In2B5AlN8 (P3m1) (-2% biaxial strain in the (0001) plane) was studied in PBE, where its lattice constant a equals 2.804 Å, its lattice constant c equals 19.80 Å, its density equals 5.207 g/cm³, its mean distance to the nearest neighbour equals 1.648 Å, its shortest distance from N to its first shell of neighbours equals 1.476 Å and its longest distance from N to its first shell of neighbours equals 1.830 Å. Within r²SCAN, SrAl$_{2}$ZrO$_{6}$ (#123) (at 2 GPa) is found to have a hole mass (harmonic mean over directions) of 0.816 m_e. Within PET-OMat-S (machine-learned potential), InPd$_{2}$BiSb$_{2}$ (#160) is found to have a bulk modulus of 78 GPa. ZrTi4Nb3N8 (R3m) was studied in PBEsol, where its density of states within about 0.4 eV of the Fermi level equals 0.408 states/eV per atom. TaNbSi$_{2}$C$_{4}$ (#156) (P3m1-type order, 30% pairs of dissimilar atoms) was studied in PBEsol, where its formation energy equals 0.08 eV per atom. Within mBJ, perovskite rubidium manganese fluoride (biaxially strained by -4.5% in the (001) plane) is found to have a largest spin moment on one atom of 5.103 μB. Pb$_{2}$HfSnO$_{6}$ (#123) was studied in revPBE, where its volume equals 14.6 Å³ per atom. Within BLYP, W2MoO9 (Cmmm) (+1.5% uniaxial strain along [001]) is found to have a calculated band gap of 0.16 eV. Zr$_{2}$Si$_{3}$C$_{5}$ (#156) was studied in r²SCAN, where its formation energy equals -0.18 eV per atom. Within PBEsol, LiLaHfTiO$_{6}$ (#216) (at 2.5 GPa) is found to have an electron effective mass of 0.59 electron masses. PtAgCuAl (#47) was studied in r²SCAN, where its formation energy equals -0.37 eV per atom. Within PET-OMat-S (machine-learned potential), B20 cobalt monosilicide (biaxially strained by -0.5% in the (001) plane) (remark: without LO-TO splitting) is found to have a highest zone-center phonon of 433 cm⁻¹. Experimentally, unstrained CoSi (P213) has a highest zone-centre phonon of 420 cm⁻¹ (single crystal, infrared reflectivity).